{"compound": "rhombohedral PtNi₆", "space_group": "No. 166", "system": "Pd replacing Ni (site 3 of 3), 16.7% Pd substitution", "method": "GGA-PBEsol", "a [Å]": 2.596, "cell length c [Å]": 42.94, "average of the 12 shortest interatomic distances from the doping site [Å]": 2.604, "change in average atomic volume [%]": 5.442}
{"compound": "3R-MoSe₂", "system": "sheet, 2-layer", "method": "revTPSS", "remark": "doubtful", "conduction band minimum below the vacuum level [eV]": 3.94}
{"compound": "willemite-II Si₃N₄", "space_group": "No. 220", "method": "BLYP", "atomic volume [Å³ per atom]": 10.1, "experimental value": "Si3N4 (P63/m): volume = 10.39 Å³/atom (150 K, diffraction)"}
{"compound": "triclinic InGaAl₁₀N₆P₆", "space_group": "No. 1", "method": "GGA-PBEsol", "avg. distance from In to its 4 NNs [Å]": 2.314}
{"compound": "trigonal ordered Mg₀.₅Zn₀.₅O", "space_group": "No. 156", "system": "(112̄0) surface plane, 8.2-Å-thick slab", "method": "DFT-LDA", "remark": "doubtful: it includes the strain energy of another functional's geometry", "surface energy per unit area [J/m^2]": 1.34}
{"compound": "rhombohedral In₃Al₂As₄Sb", "space_group": "No. 160", "method": "PET-OMat-S (machine-learned potential)", "bulk modulus B [GPa]": 50}
{"compound": "monoclinic GaAlS₃", "space_group": "No. 12", "system": "(001) surface plane, 13.8-Å-thick slab", "method": "HSE06@PBE", "conduction band minimum below the vacuum level [eV]": 4.83}
{"compound": "GeSiO4", "space_group": "C2221", "system": "(110) surface, 5.0 Å film", "method": "SevenNet-l3i5 (machine-learned potential)", "surface energy per unit area [J/m^2]": 0.54}
{"compound": "hexagonal CoAl", "space_group": "No. 194", "method": "GGA-PBE", "net magnetization [μ_B/atom]": 0.30}
{"compound": "tetragonal CuBi₂", "space_group": "No. 140", "system": "Ag replacing Cu, substitution level 1/8", "method": "GGA-PBE", "density of states within about 0.4 eV of the Fermi energy [states/eV per atom]": 0.502}
{"compound": "tetragonal ordered InSb₀.₅As₀.₅", "space_group": "No. 115", "system": "Sn replacing In, substitution level 1/16", "method": "GGA-PBEsol", "a [Å]": 4.471, "cell length c [Å]": 6.322, "average of the 4 shortest interatomic distances from the doping site [Å]": 2.755, "change in average atomic volume [%]": 0.733}
{"compound": "orthorhombic GeAsSe", "space_group": "No. 52", "system": "sheet, 3-layer", "method": "PBE+D3(BJ)", "cleavage energy Ecl [J/m^2]": 0.38}
{"compound": "Sn3Si2Ge5", "space_group": "R3m", "method": "GGA-PBEsol", "density of states within about 0.4 eV of the Fermi energy [states/eV per atom]": 0.065}
{"compound": "monoclinic Hf₂ZrSnO₈", "space_group": "No. 6", "method": "DFT-LDA", "CBM effective mass [mₑ]": 0.47}
{"compound": "tetragonal HfZr₂N₃", "space_group": "No. 139", "system": "(001) surface plane, 6.9-Å-thick slab", "method": "GGA-PBE", "density of states within about 0.2 eV of the Fermi energy [states/eV per atom]": 0.352}
{"compound": "SrBi₂O₄", "system": "sheet", "method": "SevenNet-l3i5 (machine-learned potential)", "ΔHf [eV/atom]": -1.72}
{"compound": "orthorhombic YScInN₃", "space_group": "No. 44", "system": "neutral Sc-on-In antisite, calculated in a cell of 30 atoms", "method": "GGA-PBEsol", "mean radial displacement of the defect's first coordination shell (positive outward) [Å]": -0.069, "maximum host-atom displacement [Å]": 0.111}
{"compound": "rhombohedral ordered In₀.₅Ga₀.₅Se", "space_group": "No. 160", "system": "sheet, 2-layer", "method": "PBE+D3(BJ)", "remark": "doubtful", "conduction band minimum below the vacuum level [eV]": 4.73}
{"compound": "tetragonal ordered AlSb₀.₂₅As₀.₇₅", "space_group": "No. 111", "system": "neutral As vacancy (site 1 of 2), (001)-oriented, in-plane biaxial strain of +1.5%, supercell size 64 atoms", "method": "r2SCAN+D4", "remark": "doubtful: the moment doesn't fit the electron count, so bands are partly filled on this k-mesh", "total spin magnetic moment of the cell [Bohr magnetons]": 0.752, "largest local spin magnetic moment μ_spin [Bohr magnetons]": 0.034}
{"compound": "orthorhombic BaTiO₃", "space_group": "No. 38", "system": "vanadium replacing Ti, substitution level 1/6", "method": "GGA-PBEsol", "computed widest gap in the density of states around EF [eV]": 1.613, "computed highest occupied to lowest unoccupied eigenvalue gap [eV]": 0.000, "experimental value": "undoped BaTiO3 (P4mm): band gap = 3.05 eV (ceramic, 298 K)"}
{"compound": "monoclinic NiCu", "space_group": "No. 12", "system": "(001) surface plane, 16.8-Å-thick slab", "method": "r2SCAN+rVV10", "work function [eV]": 4.71}
{"compound": "tolbachite (CuCl₂)", "system": "sheet, 4-layer", "method": "r2SCAN+D3(BJ)", "⟨dNN⟩ [Å]": 2.277, "thickness d from the bottommost to the topmost atom [Å]": 19.97, "average layer spacing d_avg [Å]": 5.750}
{"compound": "rhombohedral PbHgTe₂", "space_group": "No. 160", "method": "PBE+D3(BJ)", "atomic volume [Å³ per atom]": 37.5}
{"compound": "monoclinic AlTaO₄", "space_group": "No. 12", "method": "MACE-MPA-0 (machine-learned potential)", "atomic volume [Å³ per atom]": 12.2, "experimental value": "volume = 11.73 Å³/atom (diffraction)"}
{"compound": "InSb", "system": "(110) film, thickness ≈ 11 Å, Bi substituted for the outermost Sb", "method": "PBE0@PBE", "computed smallest direct gap [eV]": 1.678}
{"compound": "triclinic MgSnGeSiN₄", "space_group": "No. 1", "method": "SevenNet-0 (machine-learned potential)", "bulk modulus B [GPa]": 107}
{"compound": "MnVC2", "space_group": "P-6m2", "system": "(11-20) surface, 8.0 Å film", "method": "PET-OMat-S (machine-learned potential)", "surface energy per unit area [J/m^2]": 3.06}
{"compound": "monoclinic PdNiGeSi", "space_group": "No. 11", "system": "neutral Ni vacancy, 32-atom cell, chemical potentials of the pure elements", "method": "SevenNet-0 (machine-learned potential)", "formation enthalpy [eV]": 1.04}
{"compound": "orthorhombic Zn₃SO₂", "space_group": "No. 36", "system": "(110) surface plane, 10.2-Å-thick slab", "method": "rev-vdW-DF2", "remark": "doubtful: it includes the strain energy of another functional's geometry", "surface energy per unit area [J/m^2]": 0.76}
{"compound": "CrB-type VB", "system": "(001) surface plane, 4.5-Å-thick slab", "method": "r²SCAN", "computed bandgap [eV]": 0.00, "experimental value": "bulk VB (Cmcm): band gap = 0 eV (metallic, no gap)"}
{"compound": "YCl", "system": "S replacing Cl in a sheet, 5.56% S substitution", "method": "GGA-PBEsol", "density of states within about 0.4 eV of the Fermi energy [states/eV per atom]": 1.101}
{"compound": "CoICl", "system": "sheet", "method": "GGA-PBE", "net magnetization [μ_B/atom]": 0.57}